DFT results

We ran MACE-MPA-0 (machine-learned potential) on In3AuSb4 [I-42m] (remark: without LO-TO splitting) and found that its ω_max(Γ) is 154 cm^-1. We ran PBEsol on Be₃Cd₅S₈ [R3m, No. 160] (remark: without LO-TO splitting) and found that its ω_max(Γ) is 629 cm^-1. When WPd3 [I4/mmm] (+1% uniaxial strain along [110]) is calculated with PBEsol (remark: without LO-TO splitting), the ω_max(Γ) is 232 cm^-1. When GePb₃C₃Sn [R3m, No. 160] is calculated with r2SCAN (remark: without LO-TO splitting), the ω_max(Γ) is 621 cm^-1. We ran r2SCAN on MgLaCuP₂ [P3m1, No. 156] (remark: without LO-TO splitting) and found that its ω_max(Γ) is 375 cm^-1. We ran HSE06 on CuInBi [P6₃mc, No. 186] (remark: without LO-TO splitting) and found that its ω_max(Γ) is 142 cm^-1. We ran B3LYP+SOC on HgZn₃S₄ [P4̄3m, No. 215] (remark: without LO-TO splitting) and found that its ω_max(Γ) is 307 cm^-1. We ran rVV10 on tungstenite (WS₂) [P6₃/mmc, No. 194] (+2.25% shear strain between [0001] and [1-100]) (remark: without LO-TO splitting) and found that its ω_max(Γ) is 418 cm^-1. As measured, WS2 (P63/mmc) has a highest zone-centre phonon of 438 cm⁻¹ (at 300 K, by infrared reflectance, on a pressed pellet). When NbPt₂ [Immm, No. 71] (+1% uniaxial strain along [010]) is calculated with r2SCAN (remark: without LO-TO splitting), the ω_max(Γ) is 191 cm^-1. We ran r2SCAN on Hf₅Se [C2/m, No. 12] (on the lattice of Hf5Te) (remark: without LO-TO splitting) and found that its ω_max(Γ) is 140 cm^-1. When Sr₂Au₂ZnSi₅ [Amm2, No. 38] (-0.5% uniaxial strain along [100]) is calculated with MACE-MPA-0 (machine-learned potential) (remark: without LO-TO splitting), the ω_max(Γ) is 325 cm^-1. When LaLuScMg₃ [I4/mmm, No. 139] is calculated with MACE-MPA-0 (machine-learned potential) (remark: without LO-TO splitting), the ω_max(Γ) is 213 cm^-1. When Ag₂GaSn [P4/mmm, No. 123] is calculated with PBEsol (remark: without LO-TO splitting), the ω_max(Γ) is 146 cm^-1. We ran GFN1-xTB (tight binding) on WMo₂S₂Se₄ [Cm, No. 8] (+1.2% uniaxial strain along [010]) (remark: without LO-TO splitting) and found that its ω_max(Γ) is 377 cm^-1. We ran PBEsol on Nb₅Pt [Cmmm, No. 65] (remark: without LO-TO splitting) and found that its ω_max(Γ) is 245 cm^-1. When BeZnGe₂As₄ [I4̄, No. 82] (+6.75% shear strain between [100] and [001]) is calculated with PBEsol (remark: without LO-TO splitting), the ω_max(Γ) is 531 cm^-1. We ran PBEsol on KAgC₂ [P4/mmm, No. 123] (-2.25% biaxial strain in the (110) plane, other dimensions held) (remark: without LO-TO splitting) and found that its ω_max(Γ) is 2051 cm^-1. In experiments on unstrained KAgC2 (P4/mmm), the highest zone-centre phonon is 1963 cm⁻¹ (Raman). When AuAgCl₆ [P312, No. 149] is calculated with SevenNet-0 (machine-learned potential) (remark: without LO-TO splitting), the ω_max(Γ) is 233 cm^-1. We ran PBEsol on PbSiTeO₆ [P312, No. 149] (on the lattice of PbGeTeO6) (remark: without LO-TO splitting) and found that its ω_max(Γ) is 688 cm^-1. When In₂Ga₂AsP₃ [R3m, No. 160] (at 1 GPa) is calculated with PBEsol (remark: without LO-TO splitting), the ω_max(Γ) is 465 cm^-1. When Hg₂Cd₂Se₃Te [Pm, No. 6] (-0.75% biaxial strain in the (100) plane) is calculated with r2SCAN (remark: without LO-TO splitting), the ω_max(Γ) is 186 cm^-1. We ran HSE06 on MgAlIn₂ [I4̄m2, No. 119] (-3% biaxial strain in the (001) plane) (remark: without LO-TO splitting) and found that its ω_max(Γ) is 210 cm^-1. We ran N12 on delafossite ScCuO₂ [R3̄m, No. 166] (remark: without LO-TO splitting) and found that its ω_max(Γ) is 700 cm^-1. We ran HSE06 on Cd₂Fe₃Si [R3̄m, No. 166] (+2.4% biaxial strain in the (0001) plane, other dimensions held) (remark: without LO-TO splitting) and found that its ω_max(Γ) is 379 cm^-1. When SnS₂ [Fd3̄m, No. 227] (-2.4% uniaxial strain along [001]) is calculated with r2SCAN (remark: without LO-TO splitting), the ω_max(Γ) is 324 cm^-1. In experiments on unstrained SnS2 (P-3m1), the highest zone-centre phonon is 339 cm⁻¹ (single crystal, room-temperature far-infrared reflectivity). When Be₂RuH₆ [Fm3̄m, No. 225] is calculated with BLYP (remark: without LO-TO splitting), the ω_max(Γ) is 2204 cm^-1. When MgYAu2Cd2 [P-3m1] is calculated with LDA (remark: without LO-TO splitting), the ω_max(Γ) is 265 cm^-1. When Ta₂MoLi [P4/mmm, No. 123] is calculated with PBEsol (remark: without LO-TO splitting), the ω_max(Γ) is 488 cm^-1. When SrMgPd₂Zn₂ [P3̄m1, No. 164] is calculated with HISS (remark: without LO-TO splitting), the ω_max(Γ) is 241 cm^-1. We ran rVV10 on At₂Cl [C2, No. 5] (on the lattice of At2Br) (remark: without LO-TO splitting) and found that its ω_max(Γ) is 225 cm^-1. We ran r2SCAN on VNbP₂ [P3̄m1, No. 164] (remark: without LO-TO splitting) and found that its ω_max(Γ) is 410 cm^-1. When Sr2Au4ZnAgAl4 [C2/m] (at 0.5 GPa) is calculated with r2SCAN (remark: without LO-TO splitting), the ω_max(Γ) is 303 cm^-1.